DFT results

C$_{2}$NbSi [P6$_{3}$mc, #186] by SCAN → density of states N(E) averaged over approximately E$_{F}$ ± 0.4 eV 0.370 states/eV per atom
pyrochlore Cd$_{2}$O$_{7}$Re$_{2}$ by DFT (PBE) → density of states N(E) averaged over approximately E$_{F}$ ± 0.4 eV 0.571 states/eV per atom, spin polarization near E$_{F}$ -5.75 %, largest local magnetic moment (spin contribution) 0.439 Bohr magnetons
ordered W$_{0.25}$Mo$_{0.75}$N [P6$_{3}$mc, #186], ε$_{biax}$ = -2% in the (0001) plane by DFT-LDA → density of states N(E) averaged over approximately E$_{F}$ ± 0.4 eV 0.406 states/eV per atom
Ag-Cu-Au-Sn compound AgCuAu$_{2}$Sn$_{2}$ [Cmcm, #63], ε$_{biax}$ = -1.2% in the (001) plane by DFT (PBEsol) → density of states N(E) averaged over approximately E$_{F}$ ± 0.4 eV 0.310 states/eV per atom, average in-plane stress (σ$_{xx}$ + σ$_{yy}$)/2 (tensile > 0) -2.266 GPa
ordered Sn$_{0.5}$Ge$_{2.5}$C [P3m1, #156] by rev-vdW-DF2 → density of states N(E) averaged over approximately E$_{F}$ ± 0.4 eV 0.180 states/eV per atom
ClMn$_{2}$P [Cm, #8] by DFT (PBE) → density of states N(E) averaged over approximately E$_{F}$ ± 0.4 eV 0.628 states/eV per atom, largest local magnetic moment (spin contribution) 3.309 Bohr magnetons
Au-Cu-Sn-In compound Au$_{3}$Cu$_{3}$Sn$_{5}$In [P3m1, #156] by DFT-LDA → density of states N(E) averaged over approximately E$_{F}$ ± 0.4 eV 0.345 states/eV per atom
RuRhAl2 [P2/m], P4/mmm order by DFT (PBE) (remark: doubtful) → density of states N(E) averaged over approximately E$_{F}$ ± 0.4 eV 0.416 states/eV per atom
Ge$_{4}$Ni$_{7}$PdSi$_{4}$ [Pm, #6], +1.6% strain along the [001] axis, no transverse cell relaxation by r2SCAN meta-GGA → density of states N(E) averaged over approximately E$_{F}$ ± 0.4 eV 0.302 states/eV per atom, elastic strain energy 2.220 meV per atom, σ$_{uniaxial}$ (tensile > 0) 3.271 GPa
Fe$_{2}$GeO$_{4}$ [Fd$\bar{3}$m, #227], FM spin arrangement by DFT (PBEsol) → density of states N(E) averaged over approximately E$_{F}$ ± 0.4 eV 0.459 states/eV per atom, spin polarization near E$_{F}$ -98.91 %, largest local magnetic moment (spin contribution) 3.560 Bohr magnetons [observed: Fe2GeO4 (Fd-3m): ordered moment 4.05 μB (for Fe, 1.8 K, neutron powder diffraction)]
Na9Si4 [Cmcm] by DFT (PBEsol) → density of states N(E) averaged over approximately E$_{F}$ ± 0.4 eV 0.272 states/eV per atom
Ta-Rh-Al compound Ta$_{4}$RhAl$_{11}$ [C222, #21] by LAK → density of states N(E) averaged over approximately E$_{F}$ ± 0.4 eV 0.355 states/eV per atom
iron nickel oxide FeNi$_{2}$O$_{4}$ [Fd$\bar{3}$m, #227], ε$_{biax}$ = +1.5% in the (001) plane by DFT (PBE) (remark: doubtful) → density of states N(E) averaged over approximately E$_{F}$ ± 0.4 eV 0.813 states/eV per atom, elastic strain energy 0.958 meV per atom, average in-plane stress (σ$_{xx}$ + σ$_{yy}$)/2 (tensile > 0) 1.568 GPa
hafnium vanadium oxide HfV$_{3}$O$_{8}$ [C222, #21] by r2SCAN meta-GGA → density of states N(E) averaged over approximately E$_{F}$ ± 0.4 eV 0.492 states/eV per atom, spin polarization near E$_{F}$ 99.88 %, largest local magnetic moment (spin contribution) 1.171 Bohr magnetons
Mo$_{3}$S$_{7}$TaTe [Cm, #8], ε$_{biax}$ = -0.5% in the (100) plane by PBE+D3(BJ) → density of states N(E) averaged over approximately E$_{F}$ ± 0.4 eV 0.264 states/eV per atom, elastic strain energy 0.816 meV per atom, average in-plane stress (σ$_{xx}$ + σ$_{yy}$)/2 (tensile > 0) -1.230 GPa
zirconium tungsten titanium silicide Zr$_{2}$W$_{3}$Ti$_{3}$Si$_{8}$ [Pmm2, #25] by DFT (PBE) → density of states N(E) averaged over approximately E$_{F}$ ± 0.4 eV 0.564 states/eV per atom
ordered NbWS$_{2.5}$Te$_{0.5}$Se [Pm, #6], shear strain of +2.25% between the [010] and [100] directions by DFT (PBE) → density of states N(E) averaged over approximately E$_{F}$ ± 0.4 eV 0.338 states/eV per atom
CHfN$_{5}$W$_{5}$ [P3m1, #156] by SCAN → density of states N(E) averaged over approximately E$_{F}$ ± 0.4 eV 0.356 states/eV per atom
W3NbS8 [P-6m2] by PBE+D3(BJ) (remark: doubtful) → density of states N(E) averaged over approximately E$_{F}$ ± 0.4 eV 0.188 states/eV per atom
AsGa$_{3}$NP [Cm, #8], ε$_{biax}$ = +1% in the (001) plane by DFT (PBE) → density of states N(E) averaged over approximately E$_{F}$ ± 0.4 eV 0.027 states/eV per atom
Mn-Al compound MnAl [Pm$\bar{3}$m, #221] by PW91 (remark: not the ground state; doubtful) → density of states N(E) averaged over approximately E$_{F}$ ± 0.4 eV 1.644 states/eV per atom
ordered Hf$_{0.5}$Ti$_{0.5}$V$_{2}$H$_{4}$ [I$\bar{4}$, #82], pressure: 4 GPa by DFT (PBE) → density of states N(E) averaged over approximately E$_{F}$ ± 0.4 eV 0.507 states/eV per atom
orthorhombic Ba₂Cu₃O₇Sm [Pmmm, no. 47], +2.4% biaxial strain in the (001) plane by r2SCAN meta-GGA (remark: doubtful: the run may have ended in a false, metastable or unconverged electronic or spin state) → density of states N(E) averaged over approximately E$_{F}$ ± 0.4 eV 0.356 states/eV per atom, spin polarization near E$_{F}$ -34.11 %
Sr4Bi3 [I-43d] by DFT (PBEsol) (remark: doubtful) → density of states N(E) averaged over approximately E$_{F}$ ± 0.4 eV 0.561 states/eV per atom